Calculated properties

DFT-r2SCAN predicts that the (10-1) surface of Na3ScF6 in P21/c (ending in F over F, from the bulk band edges) has a conduction band minimum below the vacuum level of 0.75 eV.

DFT-r2SCAN gives the (101) surface of CuAlTeS in I212121 (ending in Cu over S, from the bulk band edges) a conduction band minimum below the vacuum level of 3.99 eV.

DFT-HSE06 predicts that the (100) half-Heusler titanium nickel tin surface (terminated by TiSn over Ni, from the bulk band edges) has a conduction band minimum below the vacuum level of 4.14 eV.

DFT-HSE06 predicts that the (010) orthorhombic osmium tetrabromide surface in Pbca, No. 61 (terminated by half a plane of Br over half a plane of Br and Os, from the bulk band edges) has a conduction band minimum below the vacuum level of 5.66 eV.

DFT-HSE06 predicts that the (010) triclinic Ba₃Te₄O₁₁ surface in P-1, No. 2 (terminated by Ba over O, from the bulk band edges) has a conduction band minimum below the vacuum level of 0.87 eV.

DFT-HSE06 predicts that the (001) orthorhombic C₁₀H₈N₆Se₂Zn surface in Cmce, No. 64 (terminated by Se over C, N (out of C₂N₃) and Zn, from the bulk band edges) has a conduction band minimum below the vacuum level of 4.82 eV.

DFT-r2SCAN gives the (001) surface plane of tetragonal CaCoN (calcium cobalt nitride) in P4₂/mmc, No. 131 (terminated by half a plane of Ca over CoN, from the bulk band edges) (remark: The ionisation energy lies outside the usual range, so it may be wrong) a conduction band minimum below the vacuum level of 1.07 eV.

DFT-HSE06 predicts that the (001) surface plane of tetragonal AgCu₂TaS₄ (silver copper tantalum sulfide) in P-42m, No. 111 (terminated by half a plane of Ag over 2 S, from the bulk band edges) has a conduction band minimum below the vacuum level of 2.01 eV.

DFT-HSE06 predicts that the (10-11) surface plane of rhombohedral FeCrO₃ (iron chromium oxide) in R-3, No. 148 (terminated by O over Fe, from the bulk band edges) has a conduction band minimum below the vacuum level of 4.23 eV.

DFT-r2SCAN gives the (001) tetragonal Zr-Fe-Pd-Bi compound Zr₂FePdBi₂ surface in I-42d, No. 122 (terminated by FePd over Zr₂Bi₂, from the bulk band edges) a conduction band minimum below the vacuum level of 3.29 eV.

DFT-r2SCAN predicts that the (101) chalcopyrite copper aluminum disulfide surface (terminated by Cu over S and Cu, from the bulk band edges) has a conduction band minimum below the vacuum level of 3.14 eV.

DFT-HSE06 gives the (112) surface plane of tetragonal KPb₂Br₅ (potassium lead bromide) in I4/mcm, No. 140 (terminated by half a plane of Br over half a plane of K₂Pb₂, Br, half a plane of Br and Pb, from the bulk band edges) a conduction band minimum below the vacuum level of 2.86 eV.

DFT-HSE06 predicts that the (001) double perovskite Ca₂InOsO₆ surface (terminated by O over 2 Ca, from the bulk band edges) has a conduction band minimum below the vacuum level of 1.96 eV.

DFT-r2SCAN gives the (100) alpha-cristobalite germanium dioxide surface (terminated by GeO over O, from the bulk band edges) a conduction band minimum below the vacuum level of 4.85 eV.

DFT-HSE06 predicts that the (010) triclinic Ag₂Pd(SO₄)₂ surface in P-1, No. 2 (terminated by O over AgSO, from the bulk band edges) has a conduction band minimum below the vacuum level of 5.01 eV.

DFT-HSE06 gives the (110) tetragonal Ca₂ZnSi₂O₇ surface in P-42₁m, No. 113 (terminated by Ca over 2 O, from the bulk band edges) a conduction band minimum below the vacuum level of 1.18 eV.

DFT-r2SCAN gives the (110) surface of NaY(BH4)4 in C2221 (ending in Na over 3 H, from the bulk band edges) a conduction band minimum below the vacuum level of 1.70 eV.

DFT-HSE06 predicts that the (010) triclinic C₁₁H₁₀Cl₂CuIN₂S₂ surface in P-1, No. 2 (terminated by HCl over H, from the bulk band edges) has a conduction band minimum below the vacuum level of 2.78 eV.

DFT-r2SCAN predicts that the (10-1) monoclinic tristrontium tungstate surface in P2₁/c, No. 14 (terminated by O over O, O and Sr, from the bulk band edges) has a conduction band minimum below the vacuum level of 2.43 eV.

DFT-HSE06 gives the (110) monoclinic AgAlTeSe surface in Cc, No. 9 (terminated by Te over Al, from the bulk band edges) a conduction band minimum below the vacuum level of 3.87 eV.

DFT-HSE06 gives the (001) stannite Ag₂CdGeSe₄ surface in I-42m, No. 121 (terminated by half a plane of Ag over 2 Se, from the bulk band edges) a conduction band minimum below the vacuum level of 4.53 eV.

DFT-r2SCAN predicts that the (010) triclinic silver pyrosulfate surface in P-1, No. 2 (terminated by O over O, from the bulk band edges) has a conduction band minimum below the vacuum level of 4.37 eV.

DFT-r2SCAN predicts that the (110) triclinic K₂CdCr₂O₈·2H₂O surface in P-1, No. 2 (terminated by O over O and H, from the bulk band edges) has a conduction band minimum below the vacuum level of 4.33 eV.

In experiments on BaO (Fm-3m), the electron affinity is 0.57 eV (powder, quoted from Tsou and Hensley). DFT-HSE06 gives the (11-24) NiAs-type barium oxide surface (terminated by BaO over BaO, from the bulk band edges) a conduction band minimum below the vacuum level of 0.04 eV.